Computed values

HSE06 predicts that Bi₂Pt₂Pd in R3̄m, no. 166 ((0001) biaxial strain, ε = -1%) (remark: without LO-TO splitting) has a highest Γ-point phonon frequency of 158 1/cm.
PBEsol gives CsKAuP in P21/m a V/N of 30 Å³/atom.
r2SCAN+D3(BJ) gives hcp Ar in P63/mmc (at 2 GPa) (remark: doubtful: two programs disagree under rVV10; without LO-TO splitting) a highest Γ-point phonon frequency of 132 1/cm.
PBEsol gives BaZnBiBr in R-3m (remark: without LO-TO splitting) a highest Γ-point phonon frequency of 135 1/cm.
PBEsol+D3(BJ) gives LuBaO₆I in P312, no. 149 an E_form of -2.0 eV/atom.
PBEsol predicts that ZnRh₂Ba₂ in R3̄m, no. 166 ((0001) biaxial strain, ε = -1.6%) (remark: doubtful: the cells may differ in a second way, such as a distortion that only some of them made, so their differences needn't come from the stated change; without LO-TO splitting) has a highest Γ-point phonon frequency of 222 1/cm.
r2SCAN predicts that Zr₂CSb in R3̄m, no. 166 has an electronic DOS in a window of about ±0.2 eV centered on the Fermi energy of 0.521 states/eV per atom, a mean Fermi velocity ⟨vF⟩ of 5.216 10⁵ m/s, an orientationally averaged unscreened plasma frequency of 4.890 eV, a ħω_p,ab of 5.571 eV, a c-axis Drude plasma frequency of 3.110 eV and a ρ0λ averaged over transport directions of 12.18 10⁻¹⁶ Ω m².
PBEsol predicts that Ni₂HfSi₃ in P4̄m2, no. 115 has an electronic DOS in a window of about ±0.2 eV centered on the Fermi energy of 0.353 states/eV per atom, a G_Hill of 50.02 GPa, an E_Hill of 135.5 GPa, an elastic stiffness constant C11 of 257.6 GPa, an elastic stiffness constant C12 of 89.54 GPa and an elastic stiffness constant C13 of 113.8 GPa.
r2SCAN+D3(BJ) gives ordered Ge₀.₅Si₀.₅C in P6̄m2, no. 187 (-0.5% [112̄0] uniaxial strain) a lowest q = 0 optical phonon frequency ν_opt (minus sign if imaginary) of 31.82 1/cm.
PBEsol gives AgRuHfY in P4mm, no. 99 a V/N of 19 Å³/atom.
PBEsol gives Ga₂CoRu in P4/mmm, no. 123 (remark: without LO-TO splitting) a highest Γ-point phonon frequency of 286 1/cm.
r2SCANh gives MgCdSeTe in I2₁2₁2₁, no. 24 a calculated lowest direct bandgap of 2.291 eV.
r2SCAN gives ordered Mg₀.₅Hg₀.₅Se in Pmn2₁, no. 31 a V/N of 28 Å³/atom.
r2SCAN gives GaAl2N3 in I-4m2 (-4.5% uniaxial strain along [001]) an average transverse strain of 1.655 %.
r2SCAN predicts that C15 Ir₂Nd has an E_form of -0.7 eV/atom. Experiment gives it a formation enthalpy of -203 kJ/mol (give or take 0.016, by direct synthesis calorimetry).
r2SCAN gives InAlY₂O₆ in P2₁/c, no. 14 an ε(0) of 18.
PET-MAD-S 1.6 (machine-learned potential) predicts that Zn₂Si in Fm3̄m, no. 225 ((001) biaxial strain, ε = +1%) has a lowest q = 0 optical phonon frequency ν_opt (minus sign if imaginary) of 124.7 1/cm.
HSE03 predicts that MgCaPH in R3̄m, no. 166 has a calculated bandgap of 1.9 eV.
LDA gives MgTiIrTl in F-43m a directional harmonic mean hole mass ⟨1/mh*⟩⁻¹ of 0.623 m₀, a G_Hill of 18.58 GPa, an E_Hill of 53.59 GPa, an elastic stiffness constant C11 of 156.5 GPa and an elastic stiffness constant C12 of 152.8 GPa.
PET-OMat-S (machine-learned potential) gives NbPdZn2 in P4/mmm a V/N of 15 Å³/atom.
optB88-vdW gives GeSi₅C₅Sn in P3m1, no. 156 (at 5 GPa) a calculated bandgap of 0.0 eV.
PET-OMat-S (machine-learned potential) predicts that MgPt₄Ba in F4̄3m, no. 216 (remark: without LO-TO splitting) has a highest Γ-point phonon frequency of 192 1/cm.
PBEsol predicts that Zn₂CdMgBa₂Se₆ in C2/m, no. 12 ((010) biaxial strain, ε = +1.6%) (remark: without LO-TO splitting) has a highest Γ-point phonon frequency of 235 1/cm.
r2SCAN gives CuRh₂Ba in R3̄m, no. 166 an E_form of -0.1 eV/atom.